Calculations on Mn5Co (Amm2) with HSE06 hybrid DFT yield a density of states within about 0.2 eV of the Fermi energy of 0.730 states/eV per atom.
Calculations on WZn7 (Fm-3m) with PET-OMAD-S (machine-learned potential) yield a mean atomic volume of 14.1 A^3/atom.
With HSE06+D3(BJ), we obtain for NbW3Se7Te (P3m1) a density of states within about 0.4 eV of the Fermi energy of 0.211 states/eV per atom.
Calculations on Zr6CrSb2 (P-62m) (-1.5% axial strain in the [1-100] direction) with HSE06 hybrid DFT yield a mean atomic volume of 21.3 A^3/atom.
Calculations on PtZrTiSe6 (Cm) (on the lattice of HfZrTiSe6) with r2SCAN+rVV10 yield a calculated direct band gap of 0.627 eV.
Calculations on ZnGaAsS (R3m) (biaxial ε∥ = -1.6%, (0001) plane) with HSE06 hybrid DFT yield a mean atomic volume of 21.1 A^3/atom.
Calculations on HgPbSe2 (P-4m2) with DFT-LDA yield a mean atomic volume of 32.4 A^3/atom.
With HSE06 hybrid DFT, we obtain for Be3Zn3S4Te2 (P3m1) a mean atomic volume of 19.8 A^3/atom.
With r2SCAN meta-GGA, we obtain for TaAgCu (P4/nmm) (-1.5% axial strain in the [100] direction) a density of states within about 0.2 eV of the Fermi energy of 0.378 states/eV per atom, a strain energy of 2.427 meV/atom and a longitudinal stress in uniaxial tension (+) or compression (−) of -3.302 GPa.
Calculations on Ta6PtAl (Pm-3) (on the lattice of V6PtAl) with DFT (PBEsol) yield a Poisson's ratio (Voigt–Reuss–Hill average) of 0.350, a speed of sound (longitudinal, polycrystalline) of 6.074 km/s, a transverse sound velocity vt of the polycrystalline aggregate of 2.917 km/s and a ΘD (elastic) of 411.3 K.
With r2SCAN meta-GGA, we obtain for CaSnO3 (R-3) a calculated band gap Eg of 3.74 eV. Measurements on it find a band gap of 4.4 eV (powder, optical absorption).
Calculations on ScSn2TaO6 (P4/mmm) with LAK yield a calculated direct band gap of 2.160 eV.